DFT results

HfCu2Al (space group Fm-3m), on the lattice of TiCu2Al by r2SCAN meta-GGA => lowest optical phonon frequency at Γ (imaginary shown as negative) 169.7 cm-1, λep 0.296, average distance an electron travels between collisions at 300 K 10.49 nm
Ag2HgSnS2Se2 (space group Fmm2, No. 42) by DFT (PBEsol) (remark: without LO-TO splitting) => highest Γ-point phonon frequency 305 cm-1
NaLi2LaP2 (space group P-3m1) by sX-LDA => calculated smallest valence-to-conduction band gap at the same k-point 1.307 eV
Sr2IrZn (space group Cm, No. 8) by HISS => DOS near EF (about ±0.4 eV) 0.497 states/eV per atom
CuAg3Zn4 (space group P4/mmm, No. 123) by HSE06 hybrid DFT (remark: doubtful: it includes the strain energy of another functional's geometry) => E_f -0.07 eV/atom
Ba2HgP2 (space group I4/mmm, No. 139) by r2SCAN0 => calculated band-gap energy 1.56 eV
BeZn4SeTe4 (space group R3m, No. 160) by PET-OMAD-S+D3(BJ) (machine-learned potential) (remark: without LO-TO splitting) => highest Γ-point phonon frequency 495 cm-1
Ga3P2Sb (space group Imm2, No. 44) by HSE06 hybrid DFT => calculated band-gap energy 1.40 eV; vs experimental value: Ga3P2Sb (alloy, F-43m): band gap = 1.7 eV (film, spectroscopic ellipsometry)
ordered Mg0.2Cd0.8Se (space group I-4m2, No. 119) by r2SCAN meta-GGA => hole effective mass mh* harmonically averaged over directions 0.328 m_0
Al4La (space group I4/mmm, No. 139) by vdW-DF-C09 => calculated band-gap energy 0.00 eV
Ta2NbW5 (space group P-4m2, No. 115) by SevenNet-l3i5 (machine-learned potential) => lowest optical phonon frequency at Γ (imaginary shown as negative) 103.1 cm-1
SrTl (space group Pm-3m, No. 221) by r2SCAN meta-GGA => average volume per atom 33.7 Å3/atom; vs experimental value: volume = 32.58 Å³/atom (diffraction)
CrAsSiO (space group P4/nmm, No. 129) by HSE06 hybrid DFT => calculated band-gap energy 0.00 eV
SrB2Se4 (space group Cccm, No. 66) by r2SCAN meta-GGA (remark: without LO-TO splitting) => highest Γ-point phonon frequency 719 cm-1
Li3BiSe3S (space group Cm, No. 8) by HSE06 hybrid DFT => average volume per atom 25.0 Å3/atom
SrGa2H6 (space group R3m, No. 160) by PET-MAD-S 1.6+D3(BJ) (machine-learned potential) => E_f -0.07 eV/atom